Calculated properties

| Formula | Space group | Case | experiment | Method | Remark | Result |
|---|---|---|---|---|---|---|
| 4H-ZnS | P63mc | - | volume 19.81 Å³/atom (4-layer polytype, diffraction) | PET-OMat-S+D3(BJ) (machine-learned potential) | - | cell volume per atom 19 Å³/atom |
| V3PO7 | R3m | spins 120° order | - | LDA+U | - | maximum site-projected spin moment 1.421 μ_B; relative energy (FM start = 0) 38.85 meV per V atom |
| PtNa2C6N6 | P-31m | +0.5% biaxial strain in the (0001) plane | - | DFT-PBEsol | - | strain energy Es -0.001 meV per atom; average in-plane stress (tensile positive) 0.097 GPa |
| NbHf3Se7Te | P3m1 | - | - | MACE-MPA-0 (machine-learned potential) | doubtful: it includes the strain energy of another functional's geometry | E_f -1.2 eV/atom |
| beta-acetonitrile (C2H3N) | - | at 6 GPa | - | GW (G0W0 from HSE06) | - | calculated Eg^dir 10.05 eV |
| Cd3CaSe2Te2 | P3m1 | - | - | DFT (r2SCAN) | - | E_f -0.9 eV/atom |
| PdSi2 | C2/m | - | - | PET-OMat-S (machine-learned potential) | - | bulk elastic modulus 122 GPa |
| Sr2Zn4Ga3Sn | P-4m2 | +2.4% biaxial strain in the (110) plane | - | DFT (r2SCAN) | - | a 4.410 Å; lattice parameter c 11.21 Å; mass density 5.830 g/cc; average nearest-neighbour interatomic distance 2.758 Å; shortest Sr–neighbor distance in the first coordination shell 3.308 Å; maximum distance from Sr to its first-shell neighbors 3.659 Å |
| AuV | P4/mmm | -3% uniaxial strain along [001] | - | SevenNet-l3i5 (machine-learned potential) | - | cell volume per atom 16 Å³/atom |
| NbW2Se6 | Cm | - | - | hybrid DFT (HSE06) | doubtful: it includes the strain energy of another functional's geometry | E_f -0.7 eV/atom |
| SbS | C2/c | at 3 GPa | - | B3PW91 | - | calculated VBM–CBM gap 1.1 eV |
| Al6Sr4O12S | I-43m | - | - | SevenNet-l3i5 (machine-learned potential) | - | modulus of rigidity (Hill average) 31.72 GPa; Young's modulus (Voigt–Reuss–Hill average) 84.67 GPa; second-order elastic constant C11 116.5 GPa; second-order elastic constant C12 69.68 GPa; second-order elastic constant C44 38.89 GPa; Poisson's ratio from the Hill-averaged bulk and shear moduli 0.335 |
| RuCrP2 | Pmc21 | - | - | DFT (r2SCAN) | - | E_f -0.5 eV/atom |
| SnIn3Pd2Cu2 | Pmm2 | - | - | MACE-MPA-0 (machine-learned potential) | - | lowest Γ-point phonon frequency excluding acoustic modes (imaginary reported as negative) 35.44 1/cm |
| CuEuAs | I4_1md | - | - | PET-OMat-S (machine-learned potential) | - | cell volume per atom 21 Å³/atom |
| CaBPO5 | P3221 | - | - | DFT-PBEsol | - | median optical transition energy 12.30 eV |
| GaCo3Mn2 | P-3m1 | - | - | SOGGA | - | total magnetic moment per atom 1.3 μB/atom |
| MoSi4C5 | R3m | - | - | MACE-MPA-0 (machine-learned potential) | - | E_f -0.1 eV/atom |
| GaIn5NAs5 | Cm | - | - | PET-OMat-S (machine-learned potential) | - | lowest Γ-point phonon frequency excluding acoustic modes (imaginary reported as negative) 34.38 1/cm |
| CrCu2SiSe4 | Pmn2_1 | +1.2% biaxial strain in the (100) plane | - | PET-OMat-S (machine-learned potential) | - | strain energy Es 1.763 meV per atom; average in-plane stress (tensile positive) 1.028 GPa |
| AuPdSb2 | P-3m1 | at 4 GPa | - | DFT-PBEsol | - | electronic DOS in a window of about ±0.2 eV centered on the Fermi energy 0.406 states/eV per atom; average Fermi velocity 7.741 10⁵ m/s |
| Al5GaAs6 | Pmm2 | +2.4% biaxial strain in the (001) plane, other dimensions held | - | DFT-PBEsol | doubtful | mean clamped-ion dielectric constant 10.72; direction-averaged n(0) 3.275 |
| Tl2CaSe2O8 | R-3m | - | - | MS0 | - | electron effective mass 0.63 m_0 |
| GaAu2Te3 | Cc | - | - | DFT-PBEsol | - | E_f -0.1 eV/atom |